Calculations on ordered Ba₀.₅Sr₀.₅LiBiTe₃ (space group Pm, monoclinic) with HSE06 yield a mean nearest-neighbour (NN) distance of barium for a coordination number of 10 of 3.672 Å and a mean nearest-neighbour (NN) distance of strontium for a coordination number of 10 of 3.606 Å. With MACE-MPA-0 (machine-learned potential), we obtain for Mn2Fe3Pt2Ni3 (space group P4mm) (remark: not the ground state) a G_Hill of 68.64 GPa, a polycrystalline Young's modulus (Hill) of 181.4 GPa, a c11 of 254.5 GPa, a c12 of 77.43 GPa, a c13 of 163.8 GPa and a c33 of 229.6 GPa. With vdW-DF2, we obtain for ScCo₂BSi (space group I4mm, tetragonal) (remark: doubtful: it includes the strain energy of another functional's geometry) a formation enthalpy of -0.49 eV per atom. With PBEsol+DMFT, we obtain for CrV2S4 (space group P-1) a max. long-lived d moment (PM state) of 2.849 μ_B and a largest equal-time local magnetic moment of any d shell of 3.176 μ_B. With LDA, we obtain for Zn incorporated on the Al sublattice in Nb₆PtAl (space group Pm3̄, cubic) (1 in 4) (remark: doubtful: it includes the strain energy of another functional's geometry) a substitution energy of 0.68 eV. With PBEsol, we obtain for VCrFe₂ (space group F4̄3m, cubic) a mean atomic volume of 11.2 Å3/atom. Calculations on TiTaMoRu (space group F-43m) with PBEsol yield a density of electronic states g(E) within roughly 0.4 eV on either side of the Fermi level of 0.657 states/eV per atom. Calculations on the (001) surface of Fe2Ir5Ni2 (space group C2/m) (11.1 Å film) with r2SCAN (remark: not the ground state) yield a surface energy σ of 2.73 J m⁻². Calculations on the (1 1 0) MgZrN₂ surface (space group I4₁/amd, tetragonal) (14.1 Å film) with mTASK yield an ionization energy of 3.20 eV. With PBEsol, we obtain for the (1 0 0) TaMo₃ surface (space group P4/nmm, tetragonal) (9.5 Å film) a vacuum work function of 4.09 eV. With PET-OMAD-S (machine-learned potential), we obtain for Al₂B₄SbPAs₄ (space group Cm, monoclinic) a polycrystalline P-wave velocity of 6.299 km s⁻¹, a S-wave velocity of the polycrystalline material of 3.644 km s⁻¹ and a Debye characteristic temperature from elastic data of 471.8 K. Calculations on TiO₂ (space group Pnma, orthorhombic) with MACE-MPA-0 (machine-learned potential) (remark: doubtful) yield a mean atomic volume of 17.3 Å3/atom. Experiment gives TiO2 (P42/mnm) a volume of 10.41 Å³/atom (diffraction). With PET-MAD-S 1.6 (machine-learned potential), we obtain for LiAlS₂ (space group I4̄2d, tetragonal) a G_Hill of 23.37 GPa, a polycrystalline Young's modulus (Hill) of 60.20 GPa, a c11 of 65.79 GPa, a c12 of 31.47 GPa, a c13 of 41.21 GPa and a c33 of 68.78 GPa. Calculations on a neutral Si vacancy in LaAu6Si2 (space group P4/mmm) (36-atom cell, from the pure elements) with BEEF-vdW (remark: doubtful: it includes the strain energy of another functional's geometry) yield a formation energy of 0.67 eV. Calculations on Hf incorporated on the Ti sublattice in Ti₂ZnN MAX phase (1 in 16) with HSE06 yield a density of electronic states g(E) within roughly 0.4 eV on either side of the Fermi level of 0.341 states/eV per atom. With MACE-MPA-0 (machine-learned potential), we obtain for BaZnAl₃ (space group I4̄m2, tetragonal) a mean atomic volume of 23.4 Å3/atom. With PBEsol, we obtain for Sr incorporated on the Ba sublattice in BaYBSe₄ (space group P2₁/m, monoclinic) (1 in 8) a substitution energy of 0.38 eV. With DD-RSH-CAM, we obtain for Te incorporated on the I sublattice (site 1 of 4) in TlAlI₄ (space group P2₁/c, monoclinic) (1 in 16) (remark: doubtful) a calculated widest gap in the density of states around EF of 2.635 eV. Calculations on the (0 0 1) Sc₂Te₃ surface (space group Fddd, orthorhombic) (18.2 Å film) with TASK yield a conduction band minimum below the vacuum level of 4.03 eV. With rSCAN, we obtain for ordered AlAs₀.₃₇₅P₀.₁₂₅Sb₀.₅ (space group C2, monoclinic) (remark: doubtful) an electron effective mass m* of 0.33 m_e. Calculations on Cr₂Pd₂C (space group R3̄m, rhombohedral) with PBEsol yield a mean atomic volume of 11.5 Å3/atom. With LDA, we obtain for Na₂SO₃ (space group P3̄, trigonal) a calculated widest gap in the density of states around EF of 4.832 eV and a calculated HOMO-LUMO energy gap ΔEHL of 4.832 eV. With HSE06, we obtain for CaMgCu (space group P21/c) a calculated band gap Eg of 0.00 eV. With WC, we obtain for TaNbO5 (space group Cc) a calculated widest gap in the density of states around EF of 2.809 eV and a calculated HOMO-LUMO energy gap ΔEHL of 2.809 eV.